Calculated properties

According to PBEsol+D3(BJ), GaAl2P2N (#156) has a formation energy from the elements of -0.49 eV per atom.
At the PBE+D3(BJ) level, Tl2Ga2S3Se (Pm) shows a theoretical minimum direct energy gap of 1.077 eV.
According to GFN1-xTB (tight binding), CuAu-type InGaP2 has a mean atomic volume of 24.1 A^3/atom.
According to GGA-PBEsol, In2PAs (#198) (remark: doubtful: it includes the strain energy of another functional's geometry) has a formation energy from the elements of -0.09 eV per atom.
At the GGA-PBE level, AlSc2Ga3N6 (P3m1) shows a theoretical band gap Eg of 1.40 eV.
According to GGA-PBEsol, CoAg (Pm-3m) has a largest atomic spin magnetic moment of 1.655 μ_B.
At the PET-OMAD-S (machine-learned potential) level, HfO2 (#12) (-1.6% equibiaxial strain in (100)) shows a mean atomic volume of 14.1 A^3/atom. Experimentally, unstrained HfO2 (P21/c) has a volume of 11.53 Å³/atom (diffraction).
At the r2SCAN+D3(BJ) level, LiSc (#99) shows a mean density of states in a window of roughly ±0.2 eV centred on EF of 1.113 states/eV per atom and a configurational energy relative to the ordered P4/nmm structure containing 17% unlike pairs of 48.90 meV/atom.
At the MACE-MPA-0 (machine-learned potential) level, CoNi4Si10 (#87) (-2% equibiaxial strain in (001)) shows a mean atomic volume of 13.1 A^3/atom.
At the r²SCAN level, Co3Mn4O6F6 (I-43m) shows a net magnetization of 0.37 Bohr magnetons per atom.
According to PET-OMat-S (machine-learned potential), Fe3GaBi (#166) (+1.6% biaxial strain in (0001), no Poisson relaxation) has an energy relative to the unstrained structure of 5.050 meV/atom and an average in-plane stress (tensile positive) of 3.063 GPa.
At the r²SCAN level, AgCaAlAs2 (#47) shows a mean density of states in a window of roughly ±0.2 eV centred on EF of 0.304 states/eV per atom.
According to HSE, ZrS2 (#164) has a theoretical minimum direct energy gap of 2.296 eV.
According to r²SCAN, Ru5PdGe2Si (#38) has a mean density of states in a window of roughly ±0.2 eV centred on EF of 0.743 states/eV per atom.
At the GGA-PBE level, BaCrSb2 (#139) (remark: not the ground state) shows a mean density of states in a window of roughly ±0.2 eV centred on EF of 0.494 states/eV per atom, a spin polarization near the Fermi level of 78.88 % and a largest atomic spin magnetic moment of 3.593 μ_B.
At the LAK level, Cu2HfVO4 (#123) shows a mean density of states in a window of roughly ±0.2 eV centred on EF of 0.245 states/eV per atom, a spin polarization near the Fermi level of -21.88 % and a largest atomic spin magnetic moment of 2.423 μ_B.
According to PET-OMAD-S (machine-learned potential), CsKGe2Br6 (#6) (-3% [100] uniaxial strain) has a mean atomic volume of 34.2 A^3/atom.
At the MACE-MPA-0 (machine-learned potential) level, Ta3VSe10 (#8) (+2% biaxial strain in (001), no Poisson relaxation) (remark: doubtful: it relaxed to a cell whose proportions differ from the given one's by over 8%) shows an energy relative to the unstrained structure of 4.344 meV/atom and an average in-plane stress (tensile positive) of 1.060 GPa.
At the GGA-PBE level, TiCu (#156) (in the unit cell of AlCu) shows a nearest-neighbor distance averaged over all atoms of 2.582 angstrom and an average of the 12 shortest interatomic distances from the Ti site of 2.726 angstrom.
At the LAK level, TiGeO4 (#14) shows a mh* (harmonic average over directions) of 1.733 m₀.
At the HSE06@PBE level, Ca2PbZrO6 (Fm-3m) shows a theoretical band gap Eg of 4.49 eV.
According to PBE+D3(BJ), BiTe (P-3m1) (+3% shear strain between [0001] and [1-100]) has an energy relative to the unstrained structure of 3.877 meV/atom and a shearing stress (τ) of 1.255 GPa.
At the DFT-LDA level, 2H-GaS (+1.5% equibiaxial strain in (0001)) shows a theoretical minimum direct energy gap of 1.068 eV. In experiments on unstrained GaS (hexagonal layered, P63/mmc), the smallest direct gap is 3.1 eV.
According to DFT-LDA, WMoS2Se2 (#8) (+0.75% equibiaxial strain in (100)) has a theoretical band gap Eg of 0.82 eV. As measured, WMoS2Se2 (alloy, P63/mmc) has an optical gap of 1.74 eV (nanostructure, UV-Vis absorbance).